{"compound": "Sr₂SiS₄", "space_group": "P2₁/m", "method": "r²SCANh", "calculated smallest direct band-gap energy E_g,dir [eV]": 4.19, "calculated energy gap including spin-orbit interaction [eV]": 4.02, "ρ_calc [g cm⁻³]": 3.20, "signed distance to the hull of all other phases (positive above) [meV per atom]": -62, "experiment": "optical gap = 4.35 eV (roughly, the onset of absorption, at an unstated temperature, by diffuse reflectance, on a powder), density = 3.23 g/cm³ (monoclinic, X-ray density)"}
{"compound": "zinc molybdenum nitride Zn₃MoN₄", "space_group": "Pmn2₁", "method": "DFT-HSE06", "calculated smallest direct band-gap energy E_g,dir [eV]": 3.56, "calculated energy gap including spin-orbit interaction [eV]": 3.28}
{"compound": "MgHfO3", "space_group": "R3c", "method": "DFT-HSE06", "calculated smallest direct band-gap energy E_g,dir [eV]": 6.93, "calculated energy gap including spin-orbit interaction [eV]": 6.89, "ρ_calc [g cm⁻³]": 7.32, "signed distance to the hull of all other phases (positive above) [meV per atom]": 29}
{"compound": "lead gold oxide PbAu₃O₆", "space_group": "C2/m", "method": "DFT-HSE06", "calculated smallest direct band-gap energy E_g,dir [eV]": 1.03}
{"compound": "holmium chromium oxide Ho₃CrO₆", "space_group": "R3̄", "method": "DFT-HSE06", "remark": "4f levels left out", "calculated smallest direct band-gap energy E_g,dir [eV]": 5.07}
{"compound": "Nd3GaO6", "space_group": "Cmc21", "method": "DFT-HSE06", "remark": "4f levels left out", "calculated smallest direct band-gap energy E_g,dir [eV]": 5.45}
{"compound": "Lu₂TeS₂", "space_group": "Immm", "method": "HSE06+D3", "calculated smallest direct band-gap energy E_g,dir [eV]": 2.76, "ρ_calc [g cm⁻³]": 6.63, "signed distance to the hull of all other phases (positive above) [meV per atom]": 44}
{"compound": "calcium cadmium fluoride CaCdF₄", "space_group": "I4₁/amd", "method": "DFT-HSE06", "calculated smallest direct band-gap energy E_g,dir [eV]": 6.63}
{"compound": "barium thorium telluride Ba₃ThTe₇", "space_group": "Imm2", "method": "DFT-HSE06", "calculated smallest direct band-gap energy E_g,dir [eV]": 0.75}
{"compound": "yttrium zirconium oxide Y₂Zr₅O₁₃", "space_group": "P1", "system": "non-spin-polarized", "method": "DFT-HSE06", "calculated smallest direct band-gap energy E_g,dir [eV]": 5.67, "ρ_calc [g cm⁻³]": 5.83}
{"compound": "scheelite-type thulium vanadate", "method": "DFT-HSE06", "remark": "4f levels left out", "calculated smallest direct band-gap energy E_g,dir [eV]": 4.23, "calculated energy gap including spin-orbit interaction [eV]": 4.22, "experiment": "TmVO4 (I41/amd): band gap = 3.7 eV (optical measurement)"}
{"compound": "magnesium indium aluminum sulfide MgInAlS₄", "space_group": "P4₁22", "method": "DFT-HSE06", "calculated smallest direct band-gap energy E_g,dir [eV]": 2.75}